First-principles data

Compound & Space group & System & Functional & Result & observed \\
\hline
2H-gallium antimonide & - & hexagonal wurtzite as starting point & GGA-PBEsol & total-energy difference E − E_Pm$\bar{3}$m -220.7 meV/atom & - \\
β-beryllia & - & - & PBE0 & calculated band-gap energy 9.68 eV & BeO (wurtzite, P63mc): band gap = 10.6 eV \\
ScInN2 & C2/m & +2.25% biaxial strain in the (001) plane & LDA & unit-cell parameter a 14.30 Å; b 3.296 Å; lattice parameter c 6.275 Å; mass density 6.517 g/cm^3; nearest-neighbor distance averaged over all atoms 2.249 Å; shortest bond length from N to its first coordination sphere 2.211 Å & - \\
CuSn$_3$ & C2/m, #12 & at a pressure of 4 GPa & GGA-PBE & density of states N(E) averaged over approximately E$_F$ ± 0.2 eV 0.437 states/eV per atom & - \\
Li$_2$TaNbO$_6$ & Pmm2, #25 & - & GGA-PBE & directionally averaged hole effective mass (harmonic mean) 1.662 m0 & - \\
CsCl-type LiAu & Pm-3m & +3% biaxial strain in the (111) plane & TPSS & density of states N(E) averaged over approximately E$_F$ ± 0.2 eV 0.227 states/eV per atom; average electron speed at the Fermi level 11.37 10⁵ m/s & - \\
PtSi5C5Sn & P3m1 & - & GGA-PBEsol & atomic volume 12.3 Å^3/atom & - \\
SiSn & F-43m & - & WC & atomic volume 27.0 Å^3/atom & - \\